Computed values

SOGGA run on lithium monoboride [P63/mmc] (remark: without LO-TO splitting) finished: highest phonon wavenumber at q = 0 (without LO–TO splitting) = 1413 1/cm
DFT-PBEsol run on Pd3Rh [I4/mmm], fixed RhCu3 cell finished: density of states within about 0.2 eV of the Fermi energy = 1.593 states/eV per atom, average Fermi velocity = 3.225 10⁵ m/s, direction-averaged resistivity scaling figure of merit (ρ0λ) = 4.237 10⁻¹⁶ Ω m², product of resistivity and electron mean free path in the ab plane = 4.012 10⁻¹⁶ Ω m², ρλ along the c-axis = 4.771 10⁻¹⁶ Ω m²
DFT (r2SCAN) run on inverse Heusler SnNiMn2 (remark: not the ground state) finished: magnetic moment = 2.1 Bohr magnetons per atom [experiment: SnNiMn2 (alloy, Fm-3m): saturation moment per atom = 0.7 μB (3 K, SQUID M(H) extrapolated from 7 T to zero field)]
rVV10 run on BiSb3S4Te2 [Cm] finished: formation energy from the elements = -0.3 eV/atom
PET-OMat-S (machine-learned potential) run on Al2AuNi [R3m] finished: frequency of the lowest Γ-point optical mode (negative values denote imaginary frequencies) = 73.91 1/cm
hybrid DFT (HSE06) run on RhPt3Zn4 [P4/mmm] finished: density of states within about 0.2 eV of the Fermi energy = 0.135 states/eV per atom, polycrystalline shear modulus in the Voigt-Reuss-Hill approximation = 74.46 GPa, polycrystalline Young's modulus (Hill) = 197.4 GPa, elastic stiffness coefficient c11 = 308.1 GPa, elastic stiffness coefficient c12 = 100.2 GPa, elastic stiffness coefficient c13 = 156.8 GPa
DFT (LDA) run on InN [P-6m2] finished: formation energy from the elements = 0.4 eV/atom [experiment: InN (P63mc): formation enthalpy = -4.8 kcal/mol (298 K)]
DFT-PBEsol run on AlScCu2Se4 [I-42m] finished: frequency of the lowest Γ-point optical mode (negative values denote imaginary frequencies) = 45.83 1/cm
PET-MAD-S 1.6 (machine-learned potential) run on SnCu4Pd [F-43m] (remark: without LO-TO splitting) finished: highest phonon wavenumber at q = 0 (without LO–TO splitting) = 331 1/cm
DFT (r2SCAN) run on SiC [P3m1], +1.5% biaxial strain in the (11-20) plane finished: ΔE vs. the undeformed cell = 8.248 meV atom⁻¹, mean in-plane stress σ∥ (positive = tensile) = 8.331 GPa
DFT (r2SCAN) run on Si2Ge3C [Imm2] finished: a-axis lattice constant = 3.681 Å, length of lattice vector b = 11.12 Å, c = 5.240 Å, theoretical density = 4.430 g/cm³, ⟨dNN⟩ = 2.141 Å, d_min(Si–first shell) = 2.355 Å
r²SCAN0 run on Li2MgSiTe4 [I-42m], uniaxial strain ε = -2% along [100] finished: theoretical band gap = 3.1 eV
DFT (r2SCAN) run on GaNb4Si [I422] (remark: without LO-TO splitting) finished: highest phonon wavenumber at q = 0 (without LO–TO splitting) = 386 1/cm
DFT-PBEsol run on AuAs [Imma], fixed AuP cell (remark: doubtful) finished: ⟨dNN⟩ = 2.305 Å
optB88-vdW run on PbBaI [R-3m] (remark: doubtful: it includes the strain energy of another functional's geometry) finished: formation energy from the elements = -1.3 eV/atom
AM05 run on Sn2Rh4VNb [Cmmm] (remark: not the ground state; doubtful: it includes the strain energy of another functional's geometry) finished: formation energy from the elements = -0.4 eV/atom
PET-MAD-S 1.6 (machine-learned potential) run on Al2InLi3Te6 [I-4] finished: K0 = 27 GPa
SCAN+rVV10 run on Al5N2SbP2 [Cm] finished: formation energy from the elements = -0.7 eV/atom
DFT (r2SCAN) run on TiHf3Ge2 [Fmm2] finished: formation energy from the elements = -0.7 eV/atom
DFT (r2SCAN) run on rhombohedral lanthanum aluminate, ε_biax = +0.8% in the (10-10) plane finished: c = 13.20 Å, theoretical density = 6.468 g/cm³, ⟨dNN⟩ = 2.026 Å, d_min(Al–first shell) = 1.900 Å, maximum first-shell bond length around aluminum = 1.913 Å, strain perpendicular to the (10-10) plane = -0.645 % [experiment: unstrained LaAlO3 (rhombohedral perovskite, R-3c): a = 5.366, c = 13.109 Å (single crystal, 300 K, hexagonal setting, single-crystal XRD), density = 6.51 g/cm³]
PET-OMat-S (machine-learned potential) run on InMnSn [P4/nmm] finished: elastic stiffness coefficient c44 = 28.90 GPa, polycrystalline Poisson's ratio ν (Hill average) = 0.266, polycrystalline longitudinal sound velocity = 3.568 km s⁻¹, polycrystalline shear wave velocity = 2.014 km s⁻¹, Debye temperature derived from elastic moduli = 240.7 K
rVV10 run on Fe3ZnY2 [R-3m] finished: formation energy from the elements = -0.1 eV/atom
r²SCAN+SOC run on AuCa3N [Pm-3m] finished: V/N = 22 Å³ per atom [experiment: volume = 22.42 Å³/atom (diffraction)]
PET-MAD-S 1.6 (machine-learned potential) run on Ag3C3N3Te2S [Cm] finished: formation energy from the elements = 0.3 eV/atom